Calculated properties

Au₂CuAlTe₄ (space group No. 121), point defect Zn_Cu, on 1 of 4 sublattice sites | GGA-PBEsol | substitutional energy -0.58 eV
Ni₄Mn₃Fe (space group No. 139) | mBEEF | net magnetization 2.18 Bohr magnetons per atom
Y₃C(11-20) surface (space group No. 166), 8.9 Å thin film | rMS-RPBEl | electron work function 2.79 eV
alpha-V₂O₅ (space group No. 59), point defect Zr_V, on 1 of 8 sublattice sites | HSE (remark: doubtful: it relaxed to a cell whose proportions differ from the given one's by over 8%) | computed widest DOS gap near the Fermi level EF 3.146 eV | computed electronic gap between occupied and empty levels 3.146 eV | total spin moment per cell 1 μ_B | largest local spin magnetic moment μ_spin 0.843 μ_B [measured: undoped V2O5 (Pmmn): optical gap 2.31 eV (powder, diffuse reflectance)]
SrZn₂Al₅(010) surface (space group No. 71), 14.6 Å thin film | r2SCAN+D4 | electron work function 4.00 eV
rock-salt InAs (space group Fm-3m) | HSE | density of electronic states g(E) within roughly 0.2 eV on either side of the Fermi level 0.494 states/eV per atom | average Fermi velocity 8.722 10⁵ m/s
PtNi₅Al₆(010) surface (space group No. 65), 18.5 Å thin film | HISS | density of electronic states g(E) within roughly 0.2 eV on either side of the Fermi level 0.292 states/eV per atom
CaBe2Ge2-type TbIr₂Si₂(100) surface, 6.1 Å thin film | GGA-PBEsol | density of electronic states g(E) within roughly 0.2 eV on either side of the Fermi level 1.774 states/eV per atom | spin polarization ratio near the Fermi energy -70.46 % | largest local spin magnetic moment μ_spin 5.866 μ_B
cubic Yb₄As₃, neutral point defect V_Yb, 28-atom supercell, As-rich conditions | HSE (remark: doubtful: it includes the strain energy of another functional's geometry) | formation enthalpy 2.14 eV
t-LaVO₄, point defect Fe_V, on 1 of 6 sublattice sites | HSE | computed widest DOS gap near the Fermi level EF 2.409 eV | computed electronic gap between occupied and empty levels 2.409 eV | total spin moment per cell 3 μ_B | largest local spin magnetic moment μ_spin 2.325 μ_B [measured: LaVO4 (P21/c): optical gap 3.4 eV (roughly, from a Tauc plot that assumes an indirect gap, at room temperature, by diffuse reflectance, on a polycrystal)]
CaRuFeSi₂ (space group No. 119), neutral point defect V_Ru, 25 atoms/cell | GGA-PBEsol (remark: doubtful: the cells may be in different spin or electronic states, so their differences needn't come from the stated change) | density of electronic states g(E) within roughly 0.4 eV on either side of the Fermi level 0.737 states/eV per atom
ordered Cd₀.₇₅Hg₀.₂₅S (space group No. 38) | Stillinger-Weber (force field) | volume 27.3 Å3/atom
Ni(111) surface (space group No. 225), 8.0 Å thin film | LDA | density of electronic states g(E) within roughly 0.2 eV on either side of the Fermi level 1.825 states/eV per atom | spin polarization ratio near the Fermi energy -79.82 % | largest local spin magnetic moment μ_spin 0.671 μ_B
W₂IrCo (space group No. 123), neutral point defect V_Ir, 32 atoms/cell | GGA-PBEsol | density of electronic states g(E) within roughly 0.4 eV on either side of the Fermi level 0.746 states/eV per atom
In2S3 (space group R-3c), (11-20) surface, 13.1 Å film | PBEsol+D3(BJ) | IP 6.10 eV
GeO₂(100) surface (space group No. 62), 7.2 Å thin film | PBEsol+D3 | IP 6.37 eV
Y₂NiAl₄Si₂ (space group No. 139) | r²SCAN | computed bandgap energy 0.00 eV
inverse trirutile Cr₂WO₆ | r²SCAN (remark: not the ground state) | net magnetization 0.67 Bohr magnetons per atom
ordered Ca₂NBr₀.₅I₀.₅ (space group No. 166), point defect Cl_Br, on 1 of 4 sublattice sites | r²SCAN | lattice constant a 3.750 Å | c-axis lattice parameter 42.15 Å | ⟨d⟩ from the doped site to its 6 NNs 3.045 Å | relative variation of the volume per atom -0.778 %
InGa₂Al₄N₇ (space group No. 160), neutral point defect V_Al (site 4 of 4), 42-atom cell, chemical potentials of the pure elements | optB88-vdW (remark: doubtful: it includes the strain energy of another functional's geometry) | formation enthalpy 9.37 eV
GaSn7Si6Ge10 (space group P1), far pair | PET-OMAD-S (machine-learned potential) (remark: doubtful: the cells may differ in a second way, such as a distortion that only some of them made, so their differences needn't come from the stated change) | pair association energy (negative favors association) 0.104 eV
ZrAgZn₂ (space group No. 123), point defect Al_Zn, on 1 of 16 sublattice sites | r2SCAN+SOC | density of electronic states g(E) within roughly 0.4 eV on either side of the Fermi level 0.510 states/eV per atom
Ca₄Pt₂Pd, (0001)-oriented film, thickness ≈ 8 Å, indices referred to the ordered cell, Mg substituted for the outermost Ca | r²SCAN | computed bandgap energy 0.00 eV
HfAgGe₂ (space group No. 129), point defect Al_Ge (next to 4 Ge and 4 Hf), on 1 of 16 sublattice sites | r²SCAN | lattice constant a 3.844 Å | c-axis lattice parameter 9.597 Å | ⟨d⟩ from the doped site to its 8 NNs 2.807 Å | relative variation of the volume per atom -0.055 %